DFT results

crystal & symmetry & system & functional & remark & result & experiment \\
\hline
IrPtGe2 & Pmc21 & -1.2% biaxial strain in the (010) plane & MACE-MPA-0 (machine-learned potential) & - & strain energy 3.752 meV/atom; mean in-plane stress (negative in compression) -3.132 GPa & - \\
Ca1 O4 Zn3 & No. 121 & - & GLLB-SC & - & hole effective mass m$_{h}$* harmonically averaged over directions 1.486 m_e & - \\
Al7 Co4 Rh1 & No. 47 & - & SevenNet-l3i5 (machine-learned potential) & - & atomic volume 15.0 Å³/atom & - \\
β-H$_{2}$CdO$_{2}$ & - & - & PBE+D3(BJ) & - & atomic volume 10.0 Å³/atom & H2CdO2 (Cm): volume = 9.85 Å³/atom (diffraction) \\
Ge1 Pb1 Sn2 & No. 156 & -3% [0001] uniaxial strain, lateral dimensions fixed & SCAN & doubtful & strain energy 8.735 meV/atom & - \\
zinc-blende ZnSe & No. 216 & +2% (001) biaxial strain & DFT (PBEsol) & doubtful & static ε$_{r}$ 10.6 & unstrained ZnSe (F-43m): static permittivity = 9.1 (unclamped) \\
O4 Si1 Ti1 & No. 82 & - & MACE-MPA-0+D3(BJ) (machine-learned potential) & - & bulk modulus 15 GPa & - \\
hcp Tc & P63/mmc & - & DFT (PBEsol) & - & unit cell dimension a 2.722 Å; c 4.355 Å; mass density 11.63 g cm⁻³; average nearest-neighbor distance 2.685 Å; shortest Tc–neighbor distance in the first coordination shell 2.685 Å; distance from Tc to its farthest first-shell neighbor 2.722 Å & a = 2.741, c = 4.398 Å (hcp, 298 K), density = 11.5 g/cm³ (hexagonal, 293.15 K) \\
Re1 S2 Sn1 Te2 & No. 44 & - & PET-OMat-S (machine-learned potential) & - & atomic volume 28.6 Å³/atom & - \\
Cd8S7Se & P3m1 & - & DFT (PBE) & - & hole effective mass m$_{h}$* harmonically averaged over directions 0.401 m_e & - \\
matlockite-type BaFBr & No. 129 & uniaxial strain ε = -2.4% along [110] & DFT (PBEsol) & - & strain energy 2.638 meV/atom; σ (uniaxial, tension positive) -1.375 GPa & - \\
ordered Al$_{0.5}$Ga$_{0.5}$As & No. 156 & using the AlGaP$_{2}$ cell parameters & DFT-LDA & - & hole effective mass m$_{h}$* harmonically averaged over directions 0.235 m_e & - \\
Fe1 Hf2 K1 O6 & No. 38 & - & r2SCAN meta-GGA & not the ground state; doubtful & calculated energy band gap 1.26 eV & - \\
Hf2 Y1 Zr1 & No. 25 & uniaxial strain ε = +2.4% along [001] & r2SCAN meta-GGA & - & N(E) within ~0.2 eV of E$_{F}$ 0.806 states/eV per atom; average electron speed at the Fermi level 2.970 10⁵ m/s; strain energy 5.012 meV/atom; σ (uniaxial, tension positive) 2.592 GPa & - \\
Fe2 O3 & No. 167 & uniaxial strain ε = +1.5% along [1-100] & DFT (PBE) & - & unit cell dimension a 4.814 Å; c 13.28 Å; mass density 6.050 g cm⁻³; average nearest-neighbor distance 1.892 Å; shortest Fe–neighbor distance in the first coordination shell 1.891 Å; distance from Fe to its farthest first-shell neighbor 1.966 Å & unstrained Fe2 O3 (hematite, R-3c): a = 5.035, c = 13.824 Å (powder XRD Rietveld); unstrained Fe2 O3 (α, R-3c): density = 5.24 g/cm³ (mineral) \\
Cd5SSe2Te2 & R3m & - & DFT (PBE) & - & N(E) within ~0.2 eV of E$_{F}$ 0.220 states/eV per atom & - \\
Al6 Ga1 O12 Y1 & No. 1 & - & DFT (PBE) & - & mass density 3.991 g cm⁻³; average nearest-neighbor distance 1.824 Å; unit cell dimension a 6.112 Å; cell length b 6.344 Å; c 6.564 Å; mean distance d$_{avg}$ of the 6 nearest atoms from the Ga site 2.033 Å & - \\
Rb2TlFeF6 & Fm-3m & - & PBE+U & - & atomic volume 19.7 Å³/atom & - \\
Ba2 Bi1 O6 Ta1 & No. 38 & using the Pb$_{2}$BiTaO$_{6}$ cell parameters & HSE06@PBE & - & calculated direct band gap 1.613 eV & Ba2 Bi1 O6 Ta1 (R-3): band gap = 3.2 eV (film, 40 nm, optical absorption) \\
ordered Sn$_{0.5}$Ge$_{0.5}$O$_{2}$ & No. 65 & - & DFT-LDA & - & lowest ω$_{opt}$(Γ) (< 0 if imaginary) 127.5 cm⁻¹ & - \\
Au2 Ga2 Gd1 & No. 129 & - & PBE+U & - & formation energy from the elements -0.61 eV/atom & - \\
pre-perovskite PbTiO$_{3}$ & - & -0.75% (110) biaxial strain & PBE0 & doubtful: it includes the strain energy of another functional's geometry & strain energy -1.146 meV/atom & - \\
HgMnS2 & P3m1 & on the lattice of HgZnS2 & WC & - & highest spin magnetic moment among all atomic sites 4.076 μB & - \\
NaGe2 & P-3m1 & - & DFT (PBE) & - & Debye temperature derived from elastic moduli 228.6 K & - \\
cubic LaAlO$_{3}$ & - & - & DFT (PBE) & - & static ε$_{r}$ 41.3 & LaAlO3 (phase not stated): static permittivity = 23 \\
ordered In$_{0.5}$Al$_{0.5}$Sb & No. 115 & (001) biaxial strain, ε$_{∥}$ = -2.25%, ε$_{⊥}$ = 0 & HSE06@PBE & - & calculated direct band gap 1.161 eV & - \\
ordered CsCl$_{0.5}$Br$_{0.5}$ & No. 123 & - & DFT (PBE) & - & calculated direct band gap 4.872 eV & - \\
Ga1 In1 O4 Zn1 & No. 160 & +1.2% (0001) biaxial strain & PET-OMat-S (machine-learned potential) & - & lowest ω$_{opt}$(Γ) (< 0 if imaginary) 86.94 cm⁻¹ & - \\
Cr1 Sb2 W1 & No. 187 & - & MACE-MPA-0 (machine-learned potential) & not the ground state; doubtful: it relaxed to a cell whose proportions differ from the given one's by over 8% & Hill-averaged shear modulus G$_{H}$ 49.95 GPa; modulus of elasticity (Hill average) 122.8 GPa; elastic stiffness c11 110.3 GPa; elastic stiffness c12 31.14 GPa; elastic stiffness c13 73.90 GPa; elastic stiffness c33 146.9 GPa & - \\
ordered Al$_{1.5}$Ga$_{0.5}$S$_{3}$ & No. 146 & - & MACE-MPA-0+D3(BJ) (machine-learned potential) & - & lowest ω$_{opt}$(Γ) (< 0 if imaginary) 107.0 cm⁻¹ & - \\
N2 O1 Si1 Ti1 & No. 9 & uniaxial strain ε = -1% along [001] & SevenNet-0 (machine-learned potential) & - & lowest ω$_{opt}$(Γ) (< 0 if imaginary) 137.2 cm⁻¹ & - \\
Sc3CoB2C2 & Imm2 & +0.5% biaxial strain in the (010) plane & DFT (PBEsol) & - & atomic volume 11.7 Å³/atom & - \\